Calculations on the (010) surface of C₂N₂Ti₅V₃ in Cm (6.8 Å thick layer) with PBEsol (remark: doubtful: differences from other cells or methods may come from unequal k-meshes, smearings or other settings) yield a largest spin moment on one atom of 0.535 μB.
Experiment gives DyOCl (P4/nmm) an ordered moment of 10.1 μB (tetragonal PbFCl-type, for Dy, 3.5 K, powder neutron diffraction). Calculations on matlockite-type dysprosium oxide chloride with PBEsol+U yield a largest spin moment on one atom of 4.907 μB.
Calculations on MnSb4Se7 in C2/m with BEEF-vdW (remark: not the ground state) yield a largest spin moment on one atom of 4.311 μB.
With TASK, we obtain for a sheet of F₂NiS₆ in C2/m (2-layer) (remark: not the ground state) a largest spin moment on one atom of 1.666 μB.